Computed values

compound & space group & theory & result & measured \\
\hline
Li2GeCl4 & I4/mmm & BEEF-vdW & volume 26.4 Å³/atom & - \\
ZrGeO4 & Cmmm & DFT-r2SCAN & hole mass (harmonic mean over directions) 1.726 m_e & - \\
CsBe4As3 & P4/mmm, no. 123 & B3PW91 & calculated smallest direct gap 1.817 eV & - \\
Ag2CdSiS3Te & Cm & LAK & hole mass (harmonic mean over directions) 0.903 m_e & - \\
Sb2S2Se & I41md, no. 109 & DFT-r2SCAN & calculated band gap 1.81 eV & Sb2S2Se (alloy, Pnma): band gap = 1.42 eV (film, optical transmission) \\
GaBN2 & P3m1, no. 156 & PET-OMat-S (machine-learned potential) & formation energy -0.46 eV/atom & - \\
Ge3SbO4F3 & P1, no. 1 & DFT-PBEsol & formation energy -1.56 eV/atom & - \\
rocksaline MgWN2 & - & PET-OMat-S (machine-learned potential) & elastic constant C44 159.3 GPa; Poisson's ratio (Hill average) 0.202; longitudinal speed of sound in a polycrystal 7.202 km/s; transverse speed of sound in a polycrystal 4.401 km/s; elastic Debye temperature 674.2 K & - \\